compound; symmetry; case; theory; remark; volume per atom [A^3/atom]; experimental value
PtPdPb; C2/m; -; r²SCAN+SOC; -; 18.4; -
tetragonal Ru₂Sc₃Tl; No. 123; -; PBEsol; -; 18.0; -
AuAg; P-6m2; -; mBEEF; -; 21.5; -
cubic Cu₄MgZr; No. 216; -; WC; -; 14.2; -
triclinic BiBrCl₅InRb₂; No. 1; -; CAM-B3LYP; -; 38.0; -
orthorhombic Ag₂Ta; No. 63; -; PET-OMat-S (machine-learned potential); -; 17.6; -
tetragonal In₃Ru; No. 136; +2.4% biaxial strain in the (110) plane; r2SCAN; -; 23.2; -
rhombohedral Mo₄Zr; No. 166; -; PBEsol; -; 16.3; -
monoclinic Al₅As₂NPSb; No. 8; -; vdW-DF-C09; -; 20.7; -
rhombohedral In₂Pd₃S₂; No. 166; -; r2SCAN; -; 19.0; -
cubic CuInZnZr; No. 216; -; rSCAN; -; 17.0; -
rhombohedral AsBiO₆Sc₂; No. 160; -; MS-B86bl; -; 15.3; -
monoclinic Ba₂LuO₆W; No. 12; -; r2SCAN; -; 14.4; -
MgCdSe2; Cm; -; WC; -; 27.8; -
hexagonal CSiZr₂; No. 194; -; HSE12; -; 16.0; -
rhombohedral KS₂Sc; No. 166; -; r²SCAN+D3(BJ)-ATM; -; 22.7; volume 22.76 Å³/atom (292 K, diffraction)
3R-MoSe2; R3m; -; r²SCAN+rVV10; -; 20.7; -
monoclinic Hf₂Ir₆Pt₃Zr; No. 12; +1.5% biaxial strain in the (001) plane; LDA; -; 15.3; -
Zr4RuCu; Cmmm; -; MS0; -; 19.1; -
tetragonal IrRhW₂; No. 139; -; PBEsol; -; 14.6; -
CdGa4Bi4Se; R3m; -; HISS; -; 30.7; -
monoclinic BaBrClH; No. 6; +1% biaxial strain in the (001) plane; MACE-MPA-0 (machine-learned potential); -; 28.4; -
HfS2; R-3m; -; PET-MAD-S 1.6+D3(BJ) (machine-learned potential); -; 22.8; -
monoclinic CGe₇; No. 8; -; PBEsol; -; 19.8; -
orthorhombic Se₅Sn₄Sr; No. 71; -; r2SCAN; -; 28.2; -
Sn2S3Se; P-1; -0.8% biaxial strain in the (100) plane; CHGNet 0.3.0+D3(BJ) (machine-learned potential); -; 22.9; -
rhombohedral Mg₂S₄TeZn₃; No. 160; -0.75% biaxial strain in the (0001) plane; HSE06; -; 22.6; -
Ga5AlN5As; P3m1; -; r2SCAN; -; 12.8; -
orthorhombic BrClCs₂I₂Mg; No. 71; -; LDA; -; 35.1; -
cubic CrMoV₂; No. 216; -; r2SCAN; -; 13.3; -
SO2; P21; -; r²SCAN+D3(BJ); doubtful: two programs disagree under rVV10; 17.9; SO2 (Aea2): volume 18.45 Å³/atom (143 K, diffraction)
hexagonal GeRu₆Si₂; No. 174; -; PBEsol; -; 13.5; -